r2SCAN+rVV10 predicts that orthorhombic RbGa4Ge in Pmn2_1 has a net magnetization of 0.00 μB per atom.
r2SCAN meta-GGA gives the (103) tetragonal YCo2P2 surface in I4/mmm a work function Φ of 3.76 eV.
In experiments on SrCaSn (Pnma), the volume is 35.12 Å³/atom (diffraction). r2SCAN meta-GGA predicts that SrCaSn in Pnma has a V/N of 35.0 Å3/atom.
r2SCAN meta-GGA predicts that BiAsO4 in I41/amd has a shear elastic modulus of 36 GPa and a Young's modulus (Y) of 98 GPa.
r2SCAN meta-GGA predicts that GdSc3S6 in P21/m has a ρ of 3.92 g/cc, an energy relative to competing phases of 17 meV per atom and an E_coh per atom of 5.61 eV atom⁻¹.
r2SCAN+U predicts that the (20-1) monoclinic Zn5Ni24VO30 surface in C2/m (remark: may be polar) has a surface formation energy of 1.50 J/m^2.
r2SCAN meta-GGA predicts that the (001) surface of RhIrB2 in C2/m (remark: on (001), O next to B, H to B and Rh) has a r2SCAN E_act for H2O_ads dissociation of 0.37 eV and a r2SCAN TS energy for H2O dissociation relative to the gas-phase molecule and clean surface of -0.2 eV.
HSE06 hybrid DFT predicts that triclinic Ba16HgPt7O24 in P-1 (non-spin-polarized) has a V/N of 17.8 Å3/atom.